Calculated properties

crystal; space group; system; experiment; functional; remark; calculated VBM–CBM gap [eV]
Cs2AuRhF6; Fm-3m; on the lattice of Cs2AgRhF6; -; LDA+U; -; 0.56
vacancy-ordered double perovskite cesium hexaiodoplatinate; -; +0.75% biaxial strain in the (111) plane; unstrained Cs2PtI6 (Fm-3m): band gap 1.3 eV (powder, experimental gap); LDA; -; 0.44
RbLiGeF6; P312; -; -; PBE0; -; 9.42
VPt3Se6Te2; P3m1; -2% uniaxial strain along [11-20]; -; SCAN+rVV10; -; 0.00
Zr6MnSn2; P-62m; at 8 GPa; -; r²SCAN; -; 0.00
Ag15P4S16Cl3; I-43d; -1.5% biaxial strain in the (110) plane; -; HSE06; -; 2.51
lanthanum hafnium oxide (La2Hf2O7); C2/m; -; La2Hf2O7 (amorphous): optical gap 5.18 eV (film, indirect, as-grown, transmittance Tauc plot); HSE06; -; 5.66
Ge7Si; P-4m2; -2.4% biaxial strain in the (001) plane; -; B3LYP; doubtful: the k-mesh, or the interpolation on it, may be too coarse; 1.32
BiSbSTe2; Imm2; -; -; AM05; -; 0.00
Sc2OS2; P4/nmm; +3.6% biaxial strain in the (001) plane, other dimensions held; -; PBEsol; -; 0.00
TiNbN2; P4/mmm; +1.6% biaxial strain in the (001) plane; -; HSE06; -; 0.00
ZrCu4Cd; F-43m; on the lattice of ZrCu4Zn; -; r²SCAN; -; 0.00
sodium niobium oxide (NaNbO3); Pm-3m; -; band gap 3.29 eV (cubic perovskite); HSE06; -; 3.01
Ti2Cu6B; Fm-3m; -; -; BEEF-vdW; -; 0.00
K2Mg2SbBi; P21/m; -; -; DD-PBE0; -; 1.31
AgMnTe2; Cm; -; -; HSE06; -; 0.00
CaAu2GeS2Se2; C2; -; -; HSE06+D3; -; 1.91
CrPdNi6; P4/mmm; -; -; r²SCAN; -; 0.00
Cd7STe6; I-4m2; on the lattice of Hg7STe6; -; HSE06; -; 1.43
InAl4As4Sb; R3m; -1% biaxial strain in the (0001) plane; -; r²SCAN; -; 1.02
Au3Mg4; I4/mmm; -; -; PBEsol+SOC; -; 0.00
MnPd4Ag; P-1; on the lattice of MnPd4Cu; -; HSE06; -; 0.00
Ca2AuP; Cmcm; -; -; PBEsol; -; 0.00
AgIn6Sn; P4/mmm; -; -; r2SCAN+SOC; -; 0.00
Pt4GeTe5; R-3m; +2.4% biaxial strain in the (11-20) plane; -; r2SCAN+SOC; -; 0.00
Hf2Ge; I4/mcm; +1.6% biaxial strain in the (110) plane; unstrained Hf2Ge (I4/mcm): band gap 0 eV (metallic, no gap); HSE06; -; 0.00
SrNiCuZn; R3m; -; -; HSE06; -; 0.00
stibnite antimony(III) sulfide; -; -; band gap 1.72 eV (orthorhombic, 298 K, direct); r2SCAN+rVV10; -; 1.44
LaSn; Pm-3m; -; -; PBEsol+U; -; 0.00
Sr2Cu2O5; Pbam; -3% uniaxial strain along [001]; -; AM05; -; 0.00
Pt5Cu; P-62m; +3.6% shear strain between [0001] and [1-100]; -; HSEsol; -; 0.00
Co4RuSi5; P4/m; -; -; HSE06; -; 0.00